compound & space group & case & measured & functional & remark & highest zone-center phonon frequency [cm⁻¹] \\
\hline
PbSnSeTe & R3m, No. 160 & -3.6% biaxial strain parallel to (0001) & - & PBEsol & without LO-TO splitting & 127 \\
NaAlH₄ & I4₁/a, No. 88 & - & highest zone-centre phonon = 1762 cm⁻¹ (Raman) & PBE & without LO-TO splitting & 1754 \\